First-principles data

B1 HfC by vdW-DF3-opt2 => E_form -1.02 eV/atom; vs observed: formation enthalpy -218.8 kJ/mol (cubic, 298 K)
scheelite-type SrMoO4 by HSE06 => E_form -2.57 eV/atom; vs observed: formation enthalpy -1561.1 kJ/mol, or -2.6966 eV/atom (298 K)
V2AlC MAX phase (space group P63/mmc) by revPBE+D3 => E_form -0.52 eV/atom; vs observed: formation enthalpy -188 kJ/mol (give or take 0.037, at 298 K, from a reaction's equilibrium temperature)
LaRu4Sb12 (space group No. 204) by PBE0 => E_form -0.53 eV/atom
ilmenite FeTiO3 by r²SCANh => E_form -2.65 eV/atom; vs observed: formation enthalpy -1237 kJ/mol (298 K, Kubaschewski's thermochemical tables)
Heusler Co2FeSi by optB88-vdW => E_form -0.28 eV/atom; vs observed: formation enthalpy -154 kJ/mol (powder, 298 K, high-temperature direct synthesis calorimetry)
NH4Cl (space group No. 215) by r²SCAN+rVV10 => E_form -0.71 eV/atom; vs observed: NH4Cl (sal ammoniac, Pm-3m): formation enthalpy -75.15 kcal/mol
Th2S3 (space group No. 62) by HSE06 => E_form -2.17 eV/atom; vs observed: formation enthalpy -1084 kJ/mol (298.15 K)